Computed values

DFT (PBEsol) predicts that tetragonal Ta3MoV2C6 (#99) has a density of states within about 0.4 eV of the Fermi energy of 0.479 states/eV per atom, a VRH shear modulus G of 214.1 GPa, a VRH-averaged elastic modulus E of 529.0 GPa, a second-order elastic constant C11 of 611.2 GPa, a second-order elastic constant C12 of 253.1 GPa and a second-order elastic constant C13 of 135.2 GPa.
HSE12s predicts that hexagonal Co6ZnGaSn4 (#191) (keeping the Co6ZnGaGe4 lattice) has a magnetic moment per atom of 0.87 Bohr magnetons per atom.
HSE06 hybrid DFT gives rhombohedral In3GaAlN5 (#160) a calculated band gap of 1.28 eV.
HSE06 hybrid DFT gives cubic ZrPtPb (#216) (keeping the ZrPtSn lattice) a calculated band gap of 1.16 eV.
HSE06+D3(BJ) predicts that trigonal Zr3Sn2S5Se5 (#156) has an E_form of -1.23 eV atom⁻¹.
PET-OMat-S (machine-learned potential) gives trigonal MoRuIrO6 (#156) a second-order elastic constant C44 of 151.9 GPa, a νH of 0.307, an isotropic aggregate VP of 6.883 km/s, an isotropic aggregate VS of 3.633 km/s and a ΘD (elastic) of 562.1 K.
HSE06 hybrid DFT gives monoclinic In2GaAlP4 (#8) (-1.2% isotropic strain within the (100) plane) a calculated direct band gap of 1.989 eV.
When unstrained HfSe2 (1T, P-3m1) is measured, the smallest direct gap is 2.02 eV (reflectivity). HSE06+D3 gives rhombohedral HfSe2 (#166) (+1.5% isotropic strain within the (0001) plane) a calculated direct band gap of 2.273 eV, a total energy per atom referenced to zero strain of 4.708 meV atom⁻¹ and an avg. in-plane stress (+ = tension) of 1.955 GPa.
WC gives rhombohedral ordered Sc0.5Al0.5N (#166) (uniaxial strain ∥ [11-20]: -2.4%) a calculated direct band gap of 2.479 eV.
In experiments on unstrained V2O3 (R-3c), the ordered moment is 1.2 μB (for V). HSE06 hybrid DFT predicts that corundum V2O3 (R-3c) (-3% biaxial strain in the (10-10) plane, other dimensions held) has a max. atomic spin moment ms of 1.632 μ_B.
DFT (PBEsol) gives trigonal La2PdAl6 (#164) a calculated band gap of 0.00 eV.
DFT (PBEsol) predicts that monoclinic Ra4S3O (#12) has a mean electronic dielectric constant ε∞ of 5.209 and a static refractive index n(0) averaged over directions of 2.282.
r2SCAN meta-GGA predicts that tetragonal Ta2Nb4Mo3W3 (#139) has a cell volume per atom of 16.7 Å3/atom.
PET-OMat-S (machine-learned potential) predicts that tetragonal ordered NiS0.5Te0.5 (#115) (keeping the Cu2STe lattice) (remark: without LO-TO splitting) has an ω_max(Γ) of 317 cm⁻¹.
HSE06 hybrid DFT gives monoclinic SrCa2Al2As4 (#12) a cell volume per atom of 26.6 Å3/atom.
HSE06 hybrid DFT gives CaIr2SiGe (I4mm) (+2% biaxial strain in the (100) plane, other dimensions held) a lowest zone-center optical phonon frequency (negative if imaginary) of 121.2 cm⁻¹.